Task: estimate the r²SCAN+U result for orthorhombic rubidium tetrafluoroferrate(III) in No. 57.
Answer: cell volume per atom 15.3 Å^3/atom
When it is measured, the volume is 15.30 Å³/atom (diffraction).

Task: estimate the DFT-PBE result for tetragonal SnSrN$_2$ in No. 122.
Answer: cell volume per atom 17.5 Å^3/atom

Q: What does DFT-PBE give for cubic niobium iron antimonide in No. 216?
A: The cell volume per atom is 17.6 Å^3/atom.

Q: What does r²SCAN+rVV10 give for tetragonal SnHgCs$_2$Po$_4$ in No. 121?
A: The cell volume per atom is 41.0 Å^3/atom.

Q: What does HSE06+D3 give for orthorhombic ordered Hg$_{0.8}$Cd$_{0.2}$O in No. 44?
A: The cell volume per atom is 15.3 Å^3/atom.

Q: What does DFT-r2SCAN give for Mn4NiSiP4 in I-42m?
A: The cell volume per atom is 16.2 Å^3/atom.

Q: What does HSEsol give for monoclinic ThNa$_2$S$_3$ in No. 12?
A: The cell volume per atom is 23.8 Å^3/atom.

Q: What does DFT-r2SCAN give for orthorhombic FeYAsN in No. 63?
A: The cell volume per atom is 15.9 Å^3/atom.

Q: What does DFT-r2SCAN give for tetragonal rhenium dioxide in No. 87?
A: The cell volume per atom is 11.4 Å^3/atom.
When ReO2 (Pbcn) is measured, the volume is 10.41 Å³/atom (diffraction).

Q: What does DFT-PBEsol give for hexagonal ScAuO$_2$ in No. 194?
A: The cell volume per atom is 13.5 Å^3/atom.

Task: estimate the DFT-r2SCAN result for Ti13Al3H4 in Im-3m.
Answer: cell volume per atom 13.6 Å^3/atom

Q: What does DFT-r2SCAN give for orthorhombic CeOF$_2$ in No. 19?
A: The cell volume per atom is 12.7 Å^3/atom.